MnPd2Ga, (100) film, about 8 Å thick ({110} on the underlying tetragonal axes), with Cd for the outermost Ga by PBEsol → electron work function 4.4 eV
Fe2CoNi3 in #65, (010) surface, d_slab = 20.9 Å by PBEsol → electron work function 4.8 eV
Rh2O3(II)-type diiron trioxide, (100) surface, d_slab = 6.9 Å by PBEsol+DMFT → calculated band gap 2.4 eV [experiment: bulk Fe2O3 (R-3c): band gap = 2.1 eV (300 K)]
NbIr4Al5 in #123, Sn replacing Al (site 3 of 3), 1 out of 20 by PBEsol → mean density of states in a window of roughly ±0.4 eV centred on EF 0.301 states/eV per atom
La2AgCu3Al4 in #115, Pt replacing Ag, 1 out of 4 by PBEsol → mean density of states in a window of roughly ±0.4 eV centred on EF 0.653 states/eV per atom
Ti2Ni in #139, (110) surface, d_slab = 12.6 Å by HSE06 (remark: doubtful: it includes the strain energy of another functional's geometry) → specific surface energy 2.1 J m-2
InGa2Al2N5 in #107, neutral antisite Al on the Ga sublattice (6-fold site), supercell of 50 atoms by vdW-DF2 → calculated width of the largest electronic gap close to EF 0.387 eV, calculated highest occupied to lowest unoccupied eigenvalue gap 0.387 eV
HfRhPtIn, film, in (100) orientation,, thickness: approx. 8 Å by PBEsol → mean density of states in a window of roughly ±0.2 eV centred on EF 0.617 states/eV per atom
MgPt3 in Cmmm by LDA → formation energy from the elements -0.6 eV per atom [experiment: MgPt3 (Pm-3m): formation enthalpy = -178 kJ/mol (powder, 298 K, solution calorimetry in tin)]
W7Cr6 in #166, (10-11) surface, d_slab = 12.4 Å by r2SCAN → mean density of states in a window of roughly ±0.2 eV centred on EF 0.938 states/eV per atom
PdSeO3 (palladium(II) selenite), P replacing O (3-fold site) in a sheet, 1 out of 18 by HSE06 (remark: doubtful: it relaxed to a cell whose proportions differ from the given one's by over 8%) → EA 3.7 eV
RuSn2 in #140 by r2SCAN → formation energy from the elements -0.1 eV per atom